Calculated properties

hexagonal Zr6PtBi2(21-30) (P-62m, hexagonal); DFT-r2SCAN; surface energy 1.50 J m⁻²
cubic ZnSc2Se4 (Fd-3m, cubic); DFT-r2SCAN; κ_ph,a (300 K, r2SCAN BTE) 6.62 W/(m K); κ_lat,b (300 K, BTE, r2SCAN) 6.62 W/(m K); c-axis κ_lat at 300 K from first-principles Boltzmann transport (r²SCAN) 6.62 W/(m K); phonon MFP at 50% of cumulative κ_L at 300 K from the Boltzmann transport equation with r2SCAN 98.4 nm; isotope-pure κ_ph at T = 300 K, averaged over directions (BTE, r2SCAN) 6.74 W/(m K); four-phonon scattering rate of heat-carrying phonons normalized to their total rate at 300 K (Boltzmann equation, r2SCAN functional) 7.1 %
Tm3Sb (P42/n); DFT-r2SCAN; V/N 28.1 Å3/atom [observed: volume 27.97 Å³/atom (273 K, diffraction)]
hexagonal YInO3 (P63cm, hexagonal); DFT-HSE06; phonon thermal conductivity along a at 300 K from the BTE with HSE06 force constants 11.21 W/(m K); BTE-calculated LTC along the b axis at 300 K using HSE06 11.21 W/(m K); κ_L along c at 300 K (HSE06, phonon BTE) 12.17 W/(m K); MFP below which phonons contribute 50% of κ_lat at 300 K (HSE06, BTE) 87.5 nm; direction-averaged LTC in the isotopically pure limit at 300 K (phonon BTE at the HSE06 level) 11.54 W/(m K); relative contribution of four-phonon processes to the scattering of heat-carrying modes at 300 K, from the Boltzmann transport equation with HSE06 3.2 %
triclinic NiTaO3 (P-1, triclinic); r2SCAN+U; largest atomic magnetic moment 0.96 μ_B; spontaneous magnetization 0.00 T; energy by which FM order is favored over the best competing order -3 meV per magnetic atom
monoclinic PdSO4 (C2/c, monoclinic); r2SCAN+rVV10; net spin moment 0.00 μB per atom
hexagonal ScMnGe (P-62m, hexagonal); r2SCAN, with independent particles; k_film(248 nm) 2.00; film n at 248 nm 2.21
hexagonal SmPd2Pt3 (P6/mmm, hexagonal); DFT-r2SCAN (remark: 4f moments left out); net spin moment 0.00 μB per atom
monoclinic Sc5HfN4 (C2/m, monoclinic); Eliashberg theory (on r2SCAN's linear response, with PBEsol's spin-orbit correction); r2SCAN electronic specific heat coefficient γ, including any spin-orbit correction 8.44 mJ/(mol K²); superconducting transition temperature from anisotropic Eliashberg theory in r2SCAN, including any correction for spin-orbit coupling 0.0 K; electron-phonon coupling parameter λ_el-ph 0.23; T_c (isotropic Migdal–Eliashberg) 0.0 K; λ⟨ω²⟩ (r2SCAN, with any SOC correction) 438 meV²; α²F-weighted log-average phonon energy from r2SCAN, including any correction for SOC 36.2 meV
K2AgAu (Amm2); DFT-r2SCAN; net spin moment 0.00 μB per atom
tetragonal Cu2BeSiS4 (I-4, tetragonal); r2SCAN+rVV10; heat of formation -0.74 eV/atom
rhombohedral MgZrO3 (R-3, rhombohedral); DFT-HSE06; calculated E_g 6.21 eV
orthorhombic YCoC2 (Amm2, orthorhombic); DFT-r2SCAN; photon-energy span of the hyperbolic band 0.15 eV; chroma √(a*² + b*²) 7; color coordinate L* 65.4; CIE a* 3; CIELAB b* -6; lowest of the three principal plasma energies 1.96 eV
tetragonal BaAu3Sn4 (P4/mmm, tetragonal); r2SCAN+rVV10; ρ_calc 9.82 g/cm^3; E_hull (compound itself excluded from the hull) 37 meV atom⁻¹; E_coh 3.81 eV/atom; DOS at the Fermi level 0.36 per eV per atom
BaNd2NiO5 (Immm); r2SCAN+U; ρ_calc 7.00 g/cm^3; E_hull (compound itself excluded from the hull) -9 meV atom⁻¹
tetragonal TlAlTe2 (I4/mcm, tetragonal); r2SCAN, of the electrons alone, at long wavelengths; double refraction 0.043; n 3.120
Mg3Ga3Al (Imm2), (101) surface; DFT-r2SCAN; surface energy 0.70 J m⁻²
tetragonal K2ZnSnTe4 (I-42m, tetragonal); r2SCAN+rVV10; bulk modulus B_0 22 GPa
CaFeF5 (P21/c); DFT-r2SCAN; net spin moment 0.00 μB per atom
cubic Ba3Ta4O12 (Im-3m, cubic); Boltzmann equation in r2SCAN (remark: without scattering by electrons; metallic, and in good metals electrons carry most of the heat; the lattice part leaves out scattering by electrons, so may be too high); max/min LTC anisotropy at 300 K (DFT-r2SCAN + BTE) 1.00; r2SCAN phonon thermal conductivity κ_ph in the direction of poorest heat conduction at 300 K 12.46 W/(m K); average lattice thermal conductivity at 300 K from the Boltzmann transport equation with r2SCAN 12.46 W/(m K)
orthorhombic V6Mo5Rh (Immm, orthorhombic); DFT-r2SCAN; heat of formation -0.22 eV/atom
cubic Sr3CaO4 (Pm-3m, cubic); r2SCAN+rVV10; heat of formation -3.06 eV/atom
tetragonal AgHg2InTe4 (I-42m, tetragonal); r2SCAN+rVV10; V/N 34.1 Å3/atom
orthorhombic K2Zn5As4 (Cmcm, orthorhombic); r2SCAN+rVV10; ρ_calc 5.04 g/cm^3; E_hull (compound itself excluded from the hull) -3 meV atom⁻¹; E_coh 2.49 eV/atom
tetragonal In2GeTe (I-42d, tetragonal); DFT-r2SCAN; heat of formation -0.25 eV/atom
orthorhombic Y3AuO(010) (Pnma, orthorhombic); r2SCAN+rVV10; vacuum work function 3.14 eV
tetragonal Ag2GaBSe4 (I-4, tetragonal); DFT-HSE06; ε_inf 7.24; frequency of the lowest Γ-point optical mode 29 cm⁻¹; highest Γ-point phonon frequency including LO–TO splitting 576 cm⁻¹
trigonal HfVCl6 (P-31c, trigonal); r2SCAN+U+rVV10; ρ_calc 3.75 g/cm^3; E_hull (compound itself excluded from the hull) -19 meV atom⁻¹
tetragonal BaTiO3 (P4mm, tetragonal); DFT-HSE06; calculated min. direct gap 3.69 eV [observed: smallest direct gap 3.05 eV (298 K, optical absorption)]
orthorhombic HfTa4B6 (Cmmm, orthorhombic); r2SCAN, for the best-conducting or the mean polarisation (remark: above a zero of ε1 at 2.38 eV that is too damped to count); lowest plasmon energy (best-conducting or mean polarization) 23.00 eV
tetragonal WMoSi4 (P4/mmm, tetragonal); DFT-r2SCAN; shear modulus μ 202 GPa; elastic modulus (E) 468 GPa
ScTe (P63/mmc); r2SCAN+rVV10; ρ_calc 5.71 g/cm^3; E_hull (compound itself excluded from the hull) 16 meV atom⁻¹; E_coh 4.71 eV/atom; DOS at the Fermi level 0.57 per eV per atom [observed: ScTe (hexagonal, P63/mmc): density 5.65 g/cm³ (298 K)]